{"formula": "Cs₂PbSnBr₄Cl₂", "sg": "#139", "xc": "PET-MAD-S 1.6 (machine-learned potential)", "highest phonon frequency at q = 0 for the cell used in the calculation [1/cm]": 237.9}
{"formula": "Hf2Zr2CN3", "sg": "P-3m1", "case": "(11-20) surface, 7.9 Å film", "xc": "DFT-PBEsol", "D(E) averaged from about 0.2 eV below to about 0.2 eV above E_F [states/eV per atom]": 0.559}
{"formula": "TiNbN₂", "sg": "#141", "case": "(001) surface, thickness t = 6.4 Å", "xc": "DFT-r2SCAN", "γ_surf [J/m2]": 1.4}
{"formula": "VCoNiSi₃", "sg": "#160", "xc": "PW91", "remark": "doubtful", "directional harmonic mean hole mass ⟨1/m_h*⟩⁻¹ [m0]": 1.508}
{"formula": "Sb₂Te₃", "case": "neutral Sb on the Te site (3-fold site) in a sheet, supercell size: 35 atoms", "xc": "revPBE", "remark": "doubtful", "total magnetic moment per cell [μ_B]": 0.397, "largest atomic spin magnetic moment [μ_B]": 0.013}
{"formula": "Ga₃Al₂As₂Sb₃", "sg": "#160", "xc": "PET-MAD-S 1.6 (machine-learned potential)", "minimum optical phonon frequency ω_min at the Γ point (imaginary modes negative) [1/cm]": 38.84}
{"formula": "Cd₂HgS₂Te", "sg": "#156", "case": "(112̄0) surface, thickness t = 8.6 Å", "xc": "DFT-r2SCAN", "theoretical minimum direct energy gap [eV]": 1.507}
{"formula": "LaRu₂Si₂", "sg": "#139", "xc": "DFT-PBEsol", "cell parameter a [Å]": 4.198, "c [Å]": 9.847, "observed": "a = 4.22, c = 9.951 Å (diffraction)"}
{"formula": "MgSi", "sg": "P-1", "case": "Pb substituting for Mg (site 2 of 3), 1 in 18", "xc": "DFT-PBE", "remark": "doubtful: it includes the strain energy of another functional's geometry", "energy of substitution [eV]": 0.7}
{"formula": "anti-PbCl2-type Cs₂Se", "case": "neutral H interstitial, supercell size: 24 atoms", "xc": "DFT-PBE", "total magnetic moment per cell [μ_B]": 1, "largest atomic spin magnetic moment [μ_B]": 0.388}
{"formula": "wurtzite CdSe", "case": "(101̄0) surface, thickness t = 14.9 Å", "xc": "DFT-PBE", "valence band maximum below the vacuum level [eV]": 5.6, "observed": "CdSe (P63mc): ionisation energy = 6.65 eV"}
{"formula": "ZrSnS₄", "sg": "#10", "case": "two-dimensional structure, 3 ML", "xc": "r2SCANh", "CBM depth below vacuum [eV]": 6.3}
{"formula": "MgZnSSe", "sg": "#156", "case": "(112̄0) surface, thickness t = 6.1 Å", "xc": "PBE+U", "remark": "doubtful: it includes the strain energy of another functional's geometry", "γ_surf [J/m2]": 0.4}
{"formula": "gamma-CuTi-type ZrAg", "case": "Pd at the Ag position, substitution level 1/16", "xc": "DFT-r2SCAN", "cell parameter a [Å]": 3.477, "c [Å]": 6.589, "mean dopant-site bond length (CN = 14) [Å]": 3.107, "per-atom volume change ΔV/V_0 [%]": -0.455}
{"formula": "Ga₃AlO₆", "sg": "#8", "case": "neutral vacant Ga site (site 3 of 3), supercell size: 30 atoms", "xc": "HSE06+D3(BJ)-ATM", "theoretical largest eigenvalue gap in the neighborhood of the Fermi level [eV]": 2.430, "theoretical HOMO-LUMO energy gap ΔE_HL [eV]": 1.321, "total magnetic moment per cell [μ_B]": 3, "largest atomic spin magnetic moment [μ_B]": 0.770, "observed": "Al0.5Ga1.5O3 (alloy, monoclinic beta, C2/m): band gap = 5.15 eV (film, XPS energy loss onset)"}
{"formula": "BaSrHf₂O₆", "sg": "#121", "case": "(100) surface, thickness t = 8.7 Å", "xc": "DFT-PBE", "CBM depth below vacuum [eV]": 2.2}
{"formula": "NiAl", "sg": "#191", "xc": "DFT (LDA)", "cell parameter a [Å]": 4.846, "c [Å]": 3.935, "ρ [g/cm^3]": 5.332, "mean distance to the closest neighbouring atom [Å]": 2.416, "minimum distance between any two atoms [Å]": 2.414, "observed": "NiAl (Pm-3m): density = 5.86 g/cm³"}
{"formula": "cubic Heusler Mn₃Ge", "sg": "#225", "case": "(110) surface, thickness t = 8.0 Å", "xc": "DFT-PBEsol", "net magnetization [μB per atom]": 0.9}
{"formula": "MoW₃S₈", "sg": "#160", "case": "two-dimensional structure, 2 ML", "xc": "r2SCAN+D3(BJ)", "mean distance to the closest neighbouring atom [Å]": 2.404, "vertical distance between the top and bottom atoms [Å]": 9.335, "average layer-to-layer distance [Å]": 6.215}
{"formula": "TaTe₄", "sg": "#124", "case": "(110) surface, thickness t = 18.8 Å", "xc": "HSEsol", "theoretical bandgap energy [eV]": 0.0, "observed": "bulk TaTe4 (P4/mcc): band gap = 0 eV (metallic, no gap)"}
{"formula": "W₃Ge₂Si₄", "sg": "#12", "case": "(100) surface, thickness t = 11.9 Å", "xc": "RPBE", "remark": "doubtful: it includes the strain energy of another functional's geometry", "γ_surf [J/m2]": 2.3}
{"formula": "Ta₄Si₃C", "sg": "#221", "xc": "MACE-MPA-0 (machine-learned potential)", "volume per atom [A^3/atom]": 15}
{"formula": "diamond cubic Si", "sg": "#227", "case": "(001) surface, 6.8 Å layer with hydrogen surface passivation", "xc": "DFT-HSE06", "valence band maximum below the vacuum level [eV]": 5.8}
{"formula": "W₂Mo", "sg": "#69", "case": "(010) surface, thickness t = 6.7 Å", "xc": "DFT-PBEsol", "electron work function [eV]": 4.9}